At the GFN1-xTB (tight binding) level, Ag3Br8Cu [R-3m] (external pressure of 1 GPa) shows a volume of 25 A^3/atom.
According to HSE06+D3(BJ), Sb3Se4 [R-3m] (uniaxial strain ∥ [11-20]: -3.6%) has a calculated band gap E_g of 0.0 eV.
At the EAM (force field) level, PdPt7 [Fm-3m] ((001) in-plane biaxial strain of +2.25%, no out-of-plane cell relaxation) shows a strain energy E_s of 25.85 meV/atom and a mean in-plane normal stress in the tension-positive convention of 11.29 GPa.
At the optB88-vdW level, O3ZnZr [Pnma] shows a direction-averaged hole mass m_h (harmonic mean) of 1.018 mₑ.
According to PBEsol, BaLi4Sb2 [R-3m] has a strong-absorption onset (α = 10 μm⁻¹) of 1.492 eV, an optical reflectivity at a wavelength of 589 nm of 38.15 %, a real part of the complex refractive index at 589 nm of 3.641, an optical constant k at λ = 589 nm of 1.416, a real part of the complex refractive index at 193 nm of 0.821 and an optical constant k at λ = 193 nm of 1.790.
According to HSE06, Ir3PdSi4Sm2 [P-4m2] has a net magnetization of 1.1 μ_B/atom.
At the PBEsol+DMFT level, CrCoCuCd [P4/nmm] shows a calculated band gap E_g of 0.0 eV.
At the MACE-MPA-0 (machine-learned potential) level, Al2BiO8Sb [Immm] shows a volume of 11 A^3/atom.
At the PET-OMAD-S (machine-learned potential) level, Al2Ga4InSb7 [R3m] ((0001) in-plane biaxial strain of -4.5%, no out-of-plane cell relaxation) shows a strain energy E_s of 47.47 meV/atom and a mean in-plane normal stress in the tension-positive convention of -6.331 GPa.
According to r2SCAN, SnS [P21/m] (+3% biaxial strain in the (010) plane, other dimensions held) has a strain energy E_s of 5.584 meV/atom and a mean in-plane normal stress in the tension-positive convention of 1.138 GPa.
According to r2SCAN, Al6As5Sb [Pm] has a volume of 24 A^3/atom.
At the r2SCAN+rVV10 level, C2H5N3O3 [Cc] (external pressure of 3 GPa) shows a volume of 7 A^3/atom. In the lab, C2H5N3O3 (Cc) at ambient pressure shows a volume of 8.42 Å³/atom (77 K, diffraction).